First-principles data

r2SCAN meta-GGA run on Rb2InLuS4 in P2/m finished: wavenumber of the lowest-lying optical phonon at the Brillouin zone centre (negative if imaginary) = 59.60 cm⁻¹, average ε∞ = 4.867, isotropically averaged refractive index n(λ → ∞) = 2.206
GGA-PBEsol run on pyrite-type MgSe2 in Pa-3 finished: cell volume per atom = 22 Å³ per atom
DFT-LDA run on Pd2AuAgSn in P3m1 finished: N(E) within ~0.2 eV of EF = 0.451 states/eV per atom
MACE-MPA-0 (machine-learned potential) run on Sr3PdAs4 in Immm, +2.4% biaxial strain in the (001) plane, other dimensions held (remark: without LO-TO splitting) finished: top zone-centre optical mode = 190 cm⁻¹
r2SCAN meta-GGA run on TaV in P4/nmm, superlattice with 4/4 periodicity (remark: doubtful) finished: phonon-induced electrical resistivity parallel to the basal plane at 300 K = 24.69 μΩ·cm, c-axis ρe-ph at 300 K = 42.70 μΩ·cm, λep = 1.179, electronic mean free path ℓ at 300 K = 2.296 nm; vs experiment: Ta0.5V0.5 (alloy, Im-3m): electron–phonon coupling constant 0.558 (by McMillan's formula, McMillan formula)
rVV10 run on BiPTe2S in P2/m (remark: without LO-TO splitting) finished: top zone-centre optical mode = 251 cm⁻¹
MACE-MPA-0 (machine-learned potential) run on BaTiP2O8 in P-3m1 (remark: without LO-TO splitting) finished: top zone-centre optical mode = 1129 cm⁻¹
r2SCAN+rVV10 run on Sn2Zn2S2TeSe in Pm finished: me* = 0.28 m0
DD-PBE0 run on Mg2SSe in P-4m2, uniaxially strained by +2.4% along [001], zero transverse strain finished: calculated lowest direct bandgap = 4.233 eV
r2SCAN meta-GGA run on CuAlTe2 in R3m finished: calculated band-gap energy = 0.0 eV; vs experiment: CuAlTe2 (chalcopyrite, I-42d): band gap 2.06 eV (300 K)
HSE06 hybrid DFT run on Nb2Pt in P4/nmm finished: cell volume per atom = 17 Å³ per atom
HSE06 hybrid DFT run on RbLiZnF6 in P312, uniaxial strain ε = -1.5% along [0001] finished: wavenumber of the lowest-lying optical phonon at the Brillouin zone centre (negative if imaginary) = -442.4 cm⁻¹
CHGNet 0.3.0+D3(BJ) (machine-learned potential) run on YInO3 in Pnma, -1.5% biaxial strain parallel to (001) (remark: without LO-TO splitting) finished: top zone-centre optical mode = 603 cm⁻¹; vs experiment: unstrained YInO3 (P63cm): highest zone-centre phonon 611 cm⁻¹ (powder, 295 K, Raman)
HSE06 hybrid DFT run on HfRh2Zn in Pmmm finished: cell volume per atom = 15 Å³ per atom
GGA-PBEsol run on wurtzite ZnS in P63mc, at 6 GPa finished: wavenumber of the lowest-lying optical phonon at the Brillouin zone centre (negative if imaginary) = 61.74 cm⁻¹, κl,avg (300 K) = 39.75 W/(m·K), κL perpendicular to c at 300 K = 40.27 W/(m·K), c-axis component of the lattice thermal conductivity tensor at 300 K = 38.70 W/(m·K), isotropic average of the lattice thermal conductivity tensor at 300 K in the absence of isotopic disorder = 46.22 W/(m·K); vs experiment: ZnS (cubic, F-43m): thermal conductivity 27 W/(m K) (single crystal, undoped); ZnS (phase not stated) at ambient pressure: thermal conductivity 0.27 W/(cm K) (300 K, pulse method); ZnS (wurtzite, P63mc) at ambient pressure: thermal conductivity 27 W/(m K) (in the basal plane)
GGA-PBEsol run on Ti4ZnC2Sb in P-6m2, lattice fixed to that of Ti4AuC2Sb finished: calculated band-gap energy = 0.0 eV
r2SCAN meta-GGA run on CaMgS2 in R-3m finished: lattice parameter a = 3.854 Å, cell parameter along the c axis = 18.88 Å, density = 2.635 g/cm^3, mean NN distance = 2.688 Å
GGA-PBEsol run on Na2Mg2PSb in P4mm finished: stiffness matrix element C13 = 18.74 GPa, stiffness matrix element C33 = 62.12 GPa, stiffness matrix element C44 = 15.15 GPa, isotropic Poisson ratio (VRH) = 0.255, isotropic aggregate VP = 4.565 km/s, polycrystalline transverse sound velocity = 2.618 km/s
HSE06 hybrid DFT run on K2HgSe in Fm-3m finished: cell volume per atom = 32 Å³ per atom
HSE06 hybrid DFT run on Cd5Mn3Se4Te4 in R3m (remark: not the ground state) finished: maximum site-projected spin moment = 4.618 Bohr magnetons
DSH run on CuPt-ordered InAlP2 in R3m finished: calculated lowest direct bandgap = 2.443 eV; vs experiment: Al0.5In0.5P (alloy, F-43m): smallest direct gap 2.61 eV (film, 6e+17 carriers per cm³, p-type cladding layer in laser structure, photoreflectance)
BEEF-vdW run on Sc2RuP in Amm2 finished: N(E) within ~0.2 eV of EF = 0.642 states/eV per atom, Fermi velocity averaged over the Fermi surface = 2.898 10⁵ m/s
optB88-vdW run on VNi2Al3 in P4/mmm finished: cell volume per atom = 13 Å³ per atom
r2SCAN meta-GGA run on VRuCoSi3 in R3m, under 3 GPa (remark: without LO-TO splitting) finished: top zone-centre optical mode = 390 cm⁻¹